Calculated properties

## trigonal Rh3Zn2Sb (No. 164)
r2SCAN results
lattice constant a: 4.343 Å
lattice constant c: 5.328 Å
density: 10.71 g/cm³
mean distance to the nearest neighbour: 2.590 Å
shortest distance between two atoms: 2.569 Å

## tetragonal La2O (No. 123)
r2SCAN results
lattice constant a: 3.682 Å
lattice constant c: 5.108 Å

## tetragonal Gd2CuO4 (No. 139)
PBEsol results
lattice constant a: 3.853 Å
lattice constant c: 11.79 Å
density: 8.392 g/cm³
mean distance to the nearest neighbour: 2.116 Å
mean distance from Gd to its 4 nearest neighbours: 2.258 Å
experiment: a = 3.89, c = 11.8 Å (diffraction)

## In4GaAl2As7 (Cm), Sb substituting for As (site 3 of 7), 1 in 21
r2SCAN results
lattice constant a: 13.91 Å
lattice constant b: 4.200 Å
lattice constant c: 12.61 Å
mean distance from the doped site to its 4 nearest neighbours: 2.680 Å
change in volume per atom: 1.180 %